DFT results

DFT (r2SCAN) gives orthorhombic Ga$_{3}$InTi$_{2}$Ca (Fmm2, No. 42) a volume of 19 Å³ per atom.
DFT (r2SCAN) predicts that cubic SnNi$_{2}$Ti (Fm$\bar{3}$m, No. 225) has a volume of 14 Å³ per atom. In experiments on it, the volume is 14.11 Å³/atom (diffraction).
DFT (r2SCAN) gives orthorhombic Ge$_{5}$Sn$_{2}$C (Cmm2, No. 35) a volume of 22 Å³ per atom.
DFT-PBEsol gives Cr3Rh4 (C2/m) a volume of 13 Å³ per atom.
EAM (force field) gives CoFe (Pm-3m) a volume of 11 Å³ per atom. Experimentally, it has a volume of 11.66 Å³/atom (diffraction).
DFT-PBEsol gives Y2MoWAs6 (Pm) a volume of 29 Å³ per atom.
MACE-MPA-0 (machine-learned potential) predicts that PbCdOCl2 (P21/c) has a volume of 24 Å³ per atom.
DFT (r2SCAN) predicts that monoclinic CuZnMgSrSi$_{2}$ (C2/m, No. 12) has a volume of 19 Å³ per atom.